Computed values

rhombohedral In4AlSb5 (R3m, rhombohedral)
functional: DFT-PBEsol
volumetric mass density: 5.420 g/cm3
mean nearest-neighbour distance: 2.773 Å
unit cell dimension a: 4.564 Å
c: 55.80 Å
mean distance between the antimony site and the 4 closest atoms: 2.794 Å

trigonal MgZn3O4 (P3m1, trigonal), under biaxial strain of -2% in the (0001) plane
functional: GW (G0W0 from PBEsol)
computed smallest valence-to-conduction band gap at the same k-point: 2.483 eV
measured: MgZn3O4 (alloy, P63mc): band gap 3.83 eV (film, optical absorption)

hexagonal HfCrN2 (P-6m2, hexagonal), keeping the HfTiN2 lattice
functional: DFT (LDA)
remark: doubtful
average vF: 2.896 10⁵ m/s

rock salt TaC (Fm-3m, cubic)
functional: DFT-PBEsol
remark: without LO-TO splitting
maximum zone-center phonon frequency (no LO-TO splitting): 561 1/cm

TaSe2 (P63/mmc), at 4 GPa
functional: DFT (LDA)
volume per atom: 19.5 Å³/atom
measured: TaSe2 (P63/mmc) at ambient pressure: volume 21.58 Å³/atom (diffraction)

rhombohedral Cs2FI (R-3m, rhombohedral)
functional: DFT-PBEsol
computed band gap: 3.58 eV

orthorhombic HfZr3O8 (Amm2, orthorhombic)
functional: DFT-PBE
computed band gap: 4.12 eV

trigonal MgZn5Se3Te3 (P3m1, trigonal)
functional: PET-OMAD-S+D3(BJ) (machine-learned potential)
remark: without LO-TO splitting
maximum zone-center phonon frequency (no LO-TO splitting): 328 1/cm

monoclinic CuIn2Al3O8 (Cm, monoclinic), under biaxial strain of +0.8% in the (001) plane
functional: DFT-PBE
maximum spin magnetic moment on a single atom: 0.091 μ_B
energy relative to the unstrained structure: 1.079 meV per atom
average in-plane stress (σxx + σyy)/2 (tensile > 0): 1.912 GPa

rhombohedral ZnTlAlO4 (R3m, rhombohedral)
functional: DFT (r2SCAN)
effective mass of electrons: 0.26 m_e

orthorhombic TaRuIrCo (Pmmm, orthorhombic), at 7.5 GPa
functional: DFT-PBE
computed band gap: 0.00 eV

tetragonal Hf2TiN2O (I4/mmm, tetragonal)
functional: DFT (r2SCAN)
near-Fermi-level density of states (DOS, window half-width ≈ 0.2 eV): 0.458 states/eV per atom

cubic BaZrO3 (Pm-3m, cubic), at 3 GPa
functional: hybrid DFT (HSE06)
computed smallest valence-to-conduction band gap at the same k-point: 4.992 eV
measured: BaZrO3 (cubic perovskite, Pm-3m) at ambient pressure: smallest direct gap 4.89 eV (UV-visible transmittance)

cubic Au3Ga (Pm-3m, cubic)
functional: PET-OMat-S (machine-learned potential)
remark: without LO-TO splitting
maximum zone-center phonon frequency (no LO-TO splitting): 122 1/cm

tetragonal Ca2ZrHfO6 (P4/mmm, tetragonal)
functional: MACE-MPA-0 (machine-learned potential)
volume per atom: 14.1 Å³/atom

cubic Nd3Co4Ga4 (I-43m, cubic)
functional: DFT-PBE
unit cell dimension a: 7.405 Å

Ti3Ni5 (Im-3m)
functional: EAM (force field)
bulk elastic modulus: 127 GPa

monoclinic Sn2Ge2SSe3 (Pm, monoclinic), under biaxial strain of +0.8% in the (001) plane
functional: rev-vdW-DF2
computed smallest valence-to-conduction band gap at the same k-point: 0.815 eV

trigonal InMgBiH6 (P3m1, trigonal)
functional: DFT (r2SCAN)
ΔHf: 0.28 eV atom⁻¹

tetragonal GeSi5 (I-4m2, tetragonal)
functional: DFT-PBEsol
volume per atom: 20.4 Å³/atom

tetragonal Ba3Mg2Bi3 (P-4m2, tetragonal)
functional: DFT-PBEsol
remark: doubtful: the average over energy may be far from the value at the Fermi level itself, and can even change the other way
near-Fermi-level density of states (DOS, window half-width ≈ 0.2 eV): 0.398 states/eV per atom

InGaSe2 (R3m), -1.6% biaxial strain in the (0001) plane
functional: PBE+D3(BJ)
unit cell dimension a: 3.834 Å
c: 24.63 Å
volumetric mass density: 5.441 g/cm3
mean nearest-neighbour distance: 2.558 Å
minimum first-shell distance around In: 2.619 Å
maximum first-shell In–neighbour separation r_max: 2.620 Å

Al5AsSb4 (R3m), +1% biaxial strain in the (0001) plane
functional: DFT-PBEsol
unit cell dimension a: 4.338 Å
c: 52.31 Å
volumetric mass density: 4.071 g/cm3
mean nearest-neighbour distance: 2.617 Å
minimum first-shell distance around Al: 2.471 Å
maximum first-shell Al–neighbour separation r_max: 2.670 Å

orthorhombic SnSi3Ge4 (Amm2, orthorhombic), at 3 GPa
functional: DFT-PBE
unit cell dimension a: 4.009 Å
lattice constant b: 8.041 Å
c: 11.36 Å
volumetric mass density: 4.475 g/cm3
mean nearest-neighbour distance: 2.424 Å
minimum first-shell distance around Ge: 2.378 Å

cubic Lu2Si2O7 (Fd-3m, cubic), +1% strain along the [110] axis, no transverse cell relaxation
functional: MS2
remark: doubtful: the k-points may have missed a band edge, or a crossing of bands
computed band gap: 5.40 eV
measured: unstrained Lu2Si2O7 (C2/m): optical gap 7.15 eV (10 K, exciton peak in synchrotron VUV luminescence excitation)

trigonal Ir2AgCuAl12 (P3m1, trigonal), at 5 GPa
functional: DFT (r2SCAN)
near-Fermi-level density of states (DOS, window half-width ≈ 0.4 eV): 0.315 states/eV per atom

trigonal TaGeSi (P3212, trigonal)
functional: DFT-PBEsol
volume per atom: 15.1 Å³/atom

hexagonal ScMn6Sn6 (P6/mmm, hexagonal), antiferromagnetic order between adjacent (10-11) planes
functional: DFT (r2SCAN)
near-Fermi-level density of states (DOS, window half-width ≈ 0.4 eV): 0.653 states/eV per atom
maximum spin magnetic moment on a single atom: 3.334 μ_B
measured: ScMn6Sn6 (P6/mmm): ordered moment 2.15 μB (powder, for Mn, 2 K, neutron diffraction)

orthorhombic MgSi2O4 (Imma, orthorhombic)
functional: MACE-MPA-0 (machine-learned potential)
G_Hill: 41.03 GPa
Hill Young's modulus EH: 108.0 GPa
Poisson's ratio (Hill): 0.317
longitudinal sound velocity vl (polycrystalline): 6.983 km/s
polycrystalline transverse sound velocity: 3.617 km/s
Debye characteristic temperature from elastic data: 543.2 K

tetragonal Ni2Zn2SbAs (P4mm, tetragonal), -1.5% [001] uniaxial strain
functional: PET-OMat-S (machine-learned potential)
remark: without LO-TO splitting
maximum zone-center phonon frequency (no LO-TO splitting): 229 1/cm

tetragonal La3FeAl2O9 (P4/mmm, tetragonal), +3% [001] uniaxial strain
functional: DFT-PBE
unit cell dimension a: 3.796 Å
c: 11.87 Å
volumetric mass density: 6.510 g/cm3
mean nearest-neighbour distance: 2.059 Å
minimum first-shell distance around O: 1.898 Å
maximum first-shell O–neighbour separation r_max: 2.097 Å

rhombohedral SbFeSe3 (R3, rhombohedral), +1.6% strain along the [11-20] axis, no transverse cell relaxation
functional: DFT-PBEsol
mean nearest-neighbour distance: 2.490 Å
minimum first-shell distance around Se: 2.421 Å
maximum first-shell Se–neighbour separation r_max: 2.888 Å